Simulation summary

Zn4OF6 (space group P42/nmc) was studied in TASK, where its calculated direct–fundamental bandgap difference (TASK) equals 0.10 eV.

A sodium interstitial defect in Ag2BInSe4 (space group I-4) was studied in r2SCAN, against HSE06's band edges, where its donor depth below Ec equals 0.05 eV, its acceptor transition level relative to the valence band maximum equals 1.46 eV and its depth ΔE of the deepest defect level from the closer of Ec and Ev equals 0.05 eV.

Within DFT (r2SCAN), the (221) surface of Co3Be5 (space group Cmmm) (no spin) is found to have a work function φ of 5.1 eV.

K5ScO4 (space group Pmmn) was studied in r2SCAN+rVV10, where its cell volume per atom equals 20 Å³ per atom.

Within r2SCAN+rVV10, the (112) surface plane of CoGa5Zr (space group P4/mmm) (spin-unpolarized) is found to have a surface energy of 1.3 J/m².

Within DFT (r2SCAN), the (110) surface plane of B2 AlNi (space group Pm-3m) is found to have a ΔE_ads(H2O) at the r²SCAN level of -0.48 eV, a ΔE_ads(NH3) at the r²SCAN level of -0.75 eV and an E_ads(H2O) − E_ads(NH3) (r2SCAN) of 0.264 eV.

Ruddlesden-Popper Fe2O6Sr3 (space group I4/mmm) (element: Fe) was studied in PBEsol+U+V (U and V by linear response), where its PBEsol+U+V max. site moment equals 3.64 Bohr magnetons.

Within DFT (r2SCAN), antiperovskite Nd3InN (space group Pm-3m) is found to have a crystallographic density Dx of 7.34 g/cc, an energy above the convex hull of competing phases of -111 meV per atom and a DOS at the Fermi level of 0.36 per eV per atom.

AgCu4Er (space group F-43m) was studied in r2SCAN+rVV10, where its elastic shear modulus equals 49 GPa and its Young's modulus (Y) equals 130 GPa.

Within DFT (r2SCAN), the (10-12) surface plane of Lu4N3Sn (space group P63/mmc) is found to have a work function φ of 3.0 eV.

In the lab, YCo5 (P6/mmm) shows a volume of 14.02 Å³/atom (diffraction). Within DFT (r2SCAN), YCo5 (space group P6/mmm) is found to have a cell volume per atom of 14 Å³ per atom.

O6ScV2 (space group P1) was studied in r2SCAN+U, where its calculated direct gap Eg^dir equals 0.97 eV.